r2SCAN+rVV10 run on AgCuHgSnTe4 [I-4] (remark: may be too low, without LO-TO splitting) finished: highest phonon frequency = 189 cm-1
r2SCAN meta-GGA run on KBaB5O9 [P21/c] finished: highest phonon frequency = 1493 cm-1, highest longitudinal phonon frequency at gamma = 1493 cm-1, mean phonon frequency = 606 cm-1, Debye temperature of the mean phonon frequency = 1163 K, widest phonon gap = 87 cm-1, zero point energy = 112.8 meV/atom
r2SCAN meta-GGA run on B-type Sm2O3 finished: highest phonon frequency = 607 cm-1, highest longitudinal phonon frequency at gamma = 607 cm-1, mean phonon frequency = 286 cm-1, Debye temperature of the mean phonon frequency = 548 K, widest phonon gap = 0 cm-1, zero point energy = 53.1 meV/atom; vs measured: Sm2O3 (phase not stated): Debye temperature 426 K
r2SCAN+rVV10 run on AgMg2InSe4 [Cm] finished: highest phonon frequency = 330 cm-1, highest longitudinal phonon frequency at gamma = 330 cm-1, mean phonon frequency = 156 cm-1, Debye temperature of the mean phonon frequency = 298 K, widest phonon gap = 23 cm-1, zero point energy = 28.9 meV/atom
r2SCAN meta-GGA run on SrPbCdO2Br2 [Cm] finished: highest phonon frequency = 558 cm-1, highest longitudinal phonon frequency at gamma = 558 cm-1, mean phonon frequency = 176 cm-1, Debye temperature of the mean phonon frequency = 337 K, widest phonon gap = 84 cm-1, zero point energy = 32.7 meV/atom
r2SCAN meta-GGA run on Sc5Ge3 [P63/mcm] finished: highest phonon frequency = 310 cm-1, mean phonon frequency = 183 cm-1, Debye temperature of the mean phonon frequency = 351 K, widest phonon gap = 0 cm-1, zero point energy = 34.0 meV/atom, isochoric specific heat at 298 K = 0.420 J/(g K)
r2SCAN meta-GGA run on Li2BeCl4 [Pnma] finished: highest phonon frequency = 641 cm-1, highest longitudinal phonon frequency at gamma = 641 cm-1, mean phonon frequency = 235 cm-1, Debye temperature of the mean phonon frequency = 450 K, widest phonon gap = 126 cm-1, zero point energy = 43.6 meV/atom
r2SCAN+U run on Ba3Fe2PtO9 [P63mc] (remark: may be too low, without LO-TO splitting) finished: highest phonon frequency = 684 cm-1
r2SCAN+rVV10 run on TlCuSe [P4/nmm] (remark: may be too low, without LO-TO splitting) finished: highest phonon frequency = 174 cm-1
r2SCAN meta-GGA run on Ga2GeO4F2 [Pnma] finished: highest phonon frequency = 857 cm-1, highest longitudinal phonon frequency at gamma = 856 cm-1, mean phonon frequency = 388 cm-1, Debye temperature of the mean phonon frequency = 745 K, widest phonon gap = 82 cm-1, zero point energy = 72.2 meV/atom
r2SCAN meta-GGA run on Ti3O3N2 [Cmcm] finished: highest phonon frequency = 839 cm-1, highest longitudinal phonon frequency at gamma = 839 cm-1, mean phonon frequency = 408 cm-1, Debye temperature of the mean phonon frequency = 783 K, widest phonon gap = 0 cm-1, zero point energy = 75.9 meV/atom
r2SCAN+rVV10 run on NaSmSe2 [R-3m] finished: highest phonon frequency = 219 cm-1, highest longitudinal phonon frequency at gamma = 219 cm-1, mean phonon frequency = 129 cm-1, Debye temperature of the mean phonon frequency = 248 K, widest phonon gap = 0 cm-1, zero point energy = 24.0 meV/atom
r2SCAN meta-GGA run on Ba4CrPa3O12 [Im-3m] (remark: has imaginary modes; may be too low, without LO-TO splitting) finished: highest phonon frequency = 606 cm-1
r2SCAN+U run on A-site-ordered perovskite NdCu3Fe4O12 finished: highest phonon frequency = 633 cm-1, highest longitudinal phonon frequency at gamma = 600 cm-1, mean phonon frequency = 362 cm-1, Debye temperature of the mean phonon frequency = 695 K, widest phonon gap = 12 cm-1, zero point energy = 67.4 meV/atom
r2SCAN meta-GGA run on CuAlCr4S8 [F-43m] finished: highest phonon frequency = 450 cm-1, highest longitudinal phonon frequency at gamma = 444 cm-1, mean phonon frequency = 260 cm-1, Debye temperature of the mean phonon frequency = 498 K, widest phonon gap = 19 cm-1, zero point energy = 48.3 meV/atom
r2SCAN meta-GGA run on CoSn3 [I41/acd] finished: highest phonon frequency = 207 cm-1
r2SCAN meta-GGA run on KPrF4 [Pnma] finished: highest phonon frequency = 428 cm-1, highest longitudinal phonon frequency at gamma = 428 cm-1, mean phonon frequency = 226 cm-1, Debye temperature of the mean phonon frequency = 433 K, widest phonon gap = 0 cm-1, zero point energy = 42.0 meV/atom
r2SCAN meta-GGA run on AgBi2RuO6 [R3] finished: highest phonon frequency = 615 cm-1, mean phonon frequency = 273 cm-1, Debye temperature of the mean phonon frequency = 525 K, widest phonon gap = 22 cm-1, zero point energy = 50.9 meV/atom, isochoric specific heat at 298 K = 0.289 J/(g K)
r2SCAN+rVV10 run on SrCa4Te5 [I4/mmm] finished: highest phonon frequency = 222 cm-1, highest longitudinal phonon frequency at gamma = 222 cm-1, mean phonon frequency = 119 cm-1, Debye temperature of the mean phonon frequency = 229 K, widest phonon gap = 0 cm-1, zero point energy = 22.2 meV/atom
r2SCAN meta-GGA run on CeMg2Si2-type BaPd2As2 finished: highest phonon frequency = 231 cm-1, mean phonon frequency = 115 cm-1, Debye temperature of the mean phonon frequency = 221 K, widest phonon gap = 0 cm-1, zero point energy = 21.5 meV/atom, isochoric specific heat at 298 K = 0.242 J/(g K); vs measured: Debye temperature 248 K (CeMg2Si2-type, primitive tetragonal, single crystal, calorimetric, low-temperature heat capacity)
r2SCAN meta-GGA run on M'-type GdTaO4 finished: highest phonon frequency = 822 cm-1, highest longitudinal phonon frequency at gamma = 821 cm-1, mean phonon frequency = 355 cm-1, Debye temperature of the mean phonon frequency = 680 K, widest phonon gap = 0 cm-1, zero point energy = 66.0 meV/atom
r2SCAN+U run on MnF3 [C2/c] finished: highest phonon frequency = 679 cm-1, highest longitudinal phonon frequency at gamma = 679 cm-1, mean phonon frequency = 293 cm-1, Debye temperature of the mean phonon frequency = 563 K, widest phonon gap = 0 cm-1, zero point energy = 54.5 meV/atom
r2SCAN+rVV10 run on La2Se3 [Pnma] finished: highest phonon frequency = 216 cm-1, highest longitudinal phonon frequency at gamma = 216 cm-1, mean phonon frequency = 122 cm-1, Debye temperature of the mean phonon frequency = 235 K, widest phonon gap = 0 cm-1, zero point energy = 22.8 meV/atom; vs measured: La2Se3 (Th3P4 type, I-43d): Debye temperature 240 K (calorimetric, from heat capacity at 70 K)
r2SCAN+U run on GdCrO4 [I4122] finished: highest phonon frequency = 930 cm-1, mean phonon frequency = 365 cm-1, Debye temperature of the mean phonon frequency = 700 K, widest phonon gap = 260 cm-1, zero point energy = 67.9 meV/atom, isochoric specific heat at 298 K = 0.415 J/(g K)
r2SCAN meta-GGA run on Li2MoO3(TeO3) [P21/c] finished: highest phonon frequency = 951 cm-1, highest longitudinal phonon frequency at gamma = 951 cm-1, mean phonon frequency = 379 cm-1, Debye temperature of the mean phonon frequency = 726 K, widest phonon gap = 58 cm-1, zero point energy = 70.4 meV/atom
r2SCAN meta-GGA run on Sc3MgC [Pm-3m] finished: highest phonon frequency = 488 cm-1, mean phonon frequency = 244 cm-1, Debye temperature of the mean phonon frequency = 468 K, widest phonon gap = 23 cm-1, zero point energy = 45.4 meV/atom, isochoric specific heat at 298 K = 0.641 J/(g K)
r2SCAN meta-GGA run on Sr2Mg(BO3)2 [C2/m] finished: highest phonon frequency = 1385 cm-1, highest longitudinal phonon frequency at gamma = 1385 cm-1, mean phonon frequency = 478 cm-1, Debye temperature of the mean phonon frequency = 917 K, widest phonon gap = 246 cm-1, zero point energy = 88.9 meV/atom
r2SCAN meta-GGA run on CaC2O2N2 [R3c] finished: highest phonon frequency = 1613 cm-1, highest longitudinal phonon frequency at gamma = 1613 cm-1, mean phonon frequency = 662 cm-1, Debye temperature of the mean phonon frequency = 1270 K, widest phonon gap = 149 cm-1, zero point energy = 123.1 meV/atom
r2SCAN meta-GGA run on Ga2Al4O9 [P-3c1] finished: highest phonon frequency = 844 cm-1, highest longitudinal phonon frequency at gamma = 844 cm-1, mean phonon frequency = 462 cm-1, Debye temperature of the mean phonon frequency = 886 K, widest phonon gap = 0 cm-1, zero point energy = 85.8 meV/atom
r2SCAN meta-GGA run on Cs2Pb(NO3)2Cl2 [I41/amd] finished: highest phonon frequency = 1500 cm-1, mean phonon frequency = 382 cm-1, Debye temperature of the mean phonon frequency = 732 K, widest phonon gap = 482 cm-1, zero point energy = 71.0 meV/atom, isochoric specific heat at 298 K = 0.362 J/(g K)
r2SCAN+U run on MnGaAlO4 [Cmcm] finished: highest phonon frequency = 864 cm-1, highest longitudinal phonon frequency at gamma = 864 cm-1, mean phonon frequency = 396 cm-1, Debye temperature of the mean phonon frequency = 761 K, widest phonon gap = 24 cm-1, zero point energy = 73.7 meV/atom
r2SCAN meta-GGA run on MgTiNi2Bi2 [I-42d] finished: highest phonon frequency = 259 cm-1, highest longitudinal phonon frequency at gamma = 258 cm-1, mean phonon frequency = 168 cm-1, Debye temperature of the mean phonon frequency = 323 K, widest phonon gap = 37 cm-1, zero point energy = 31.3 meV/atom